Calculated properties

the FeCoPt2 (100) surface (I4/mmm) (9.4 Å film) was studied in DFT (r2SCAN) (remark: doubtful: it includes the strain energy of another functional's geometry), where its surface energy equals 2.3 J/m².
The Ir(i)⁰ defect in Ir2Al3 (P-3m1) (45-atom cell) was studied in DFT (r2SCAN), where its density of states within about 0.4 eV of the Fermi energy equals 0.421 states/eV per atom.
The Si(Al) defect in La5Ag4Al (P4/mmm) (1 in 4) was studied in r2SCAN+D4, where its substitution energy E_sub equals -0.5 eV.
The V(Ti)⁰ defect (15-fold site) in Ti10FeSb5 (C2) (32-atom cell, from the pure elements) was studied in MACE-MPA-0 (machine-learned potential), where its defect formation energy equals 1.5 eV.
A vanadium atom occupying an Ir lattice site in Sr4IrO6 (R-3c) (1 in 4) was studied in DFT (r2SCAN) (remark: doubtful), where its substitution energy E_sub equals -5.4 eV.
Within r2SCAN+D3(BJ), the AgSn (110) surface (I4/m) (15.0 Å film) is found to have an E_vac − EF of 4.3 eV.
Within r2SCAN+rVV10, CaPdGe (P21/c) is found to have a density of states within about 0.4 eV of the Fermi energy of 0.375 states/eV per atom.
Pt3TeS4Se (R3) was studied in r2SCAN+rVV10, where its heat of formation equals -0.5 eV/atom.
The In(Sn)⁰ defect in In9Sn2Bi (P4/mmm) (24-atom cell) was studied in rMS-RPBEl (remark: doubtful: the cells may differ in a second way, such as a distortion that only some of them made, so their differences needn't come from the stated change), where its density of states within about 0.4 eV of the Fermi energy equals 0.483 states/eV per atom.
Within SevenNet-l3i5 (machine-learned potential), the (11-20) surface of Au3Ag2In (P-6m2) (5.9 Å film) (remark: doubtful: the cells may differ in a second way, such as a distortion that only some of them made, so their differences needn't come from the stated change) is found to have a surface energy of 0.6 J/m².
Within HISS, the SrCa2Au3 (110) surface (P4/mmm) (7.7 Å film) (remark: doubtful) is found to have a density of states within about 0.2 eV of the Fermi energy of 0.635 states/eV per atom.
I substituting for Te (3-fold site) in MgGa2Te4 (R-3m) (6.25% I) was studied in HSE06+D3(BJ), where its calculated largest Eg near the Fermi energy equals 0.437 eV and its calculated energy separation between the highest filled and lowest empty states equals 0.000 eV.
Within r2SCAN+D3(BJ)-ATM, the (110) surface of CaSiN2 (I-42d) (5.5 Å film) is found to have a calculated band-gap energy of 2.8 eV. Experiment gives bulk CaSiN2 (Pbca) an optical gap of 4.5 eV (at an unstated temperature, by diffuse reflectance).
The Ge(Au) defect in fluorite-type AuAl2 (1 in 8) was studied in SCAN, where its density of states within about 0.4 eV of the Fermi energy equals 0.240 states/eV per atom.
Within HSEsol, Hf5ZrC2P2 (Amm2) is found to have a calculated band-gap energy of 0.0 eV.
Sn substituting for Bi (site 2 of 2) in BaBiO3 (P-1) (1 in 6) was studied in DFT (r2SCAN), where its density of states within about 0.4 eV of the Fermi energy equals 0.109 states/eV per atom.
Within DFT (r2SCAN), Fr2LuAgBr6 (I4/mmm) is found to have a cell parameter a of 7.933 Å and a c lattice constant of 11.22 Å.
P substituting for N in Ca4Pd2N (I4/mmm) (1 in 5) was studied in optB88-vdW, where its density of states within about 0.4 eV of the Fermi energy equals 0.446 states/eV per atom.
A neutral Ir vacancy in Fr4IrO4 (C2/m) (36-atom cell) was studied in PBE0 (remark: not the ground state; doubtful), where its calculated largest Eg near the Fermi energy equals 0.634 eV.
Hg substituting for In (6-fold site) in hexagonal ZnIn2S4 (P-3m1) (1 in 12) was studied in rVV10 (remark: doubtful: the moment doesn't fit the electron count, so bands are partly filled on this k-mesh), where its net spin magnetic moment per cell equals 0.740 μB and its highest spin magnetic moment among all atomic sites equals 0.102 μB.
Within PET-OMAD-S (machine-learned potential), the CdAlSbSe (11-20) surface (R3m) (6.5 Å film) is found to have a surface energy of 0.5 J/m².
The Cu(Zn)⁰ defect in Mg3Cu2Zn2P4 (P-3m1) (33-atom cell) was studied in hybrid DFT (HSE06), where its density of states within about 0.4 eV of the Fermi energy equals 0.084 states/eV per atom.
The Pb(Ga) defect in In2Ga2PAs3 (P-4m2) (1 in 8) was studied in hybrid DFT (HSE06), where its calculated largest Eg near the Fermi energy equals 0.434 eV and its calculated energy separation between the highest filled and lowest empty states equals 0.000 eV.
Within r2SCAN+SOC, the TaNbC2 (001) surface (I41/amd) (6.7 Å film) (remark: doubtful: it includes the strain energy of another functional's geometry) is found to have a surface energy of 1.6 J/m².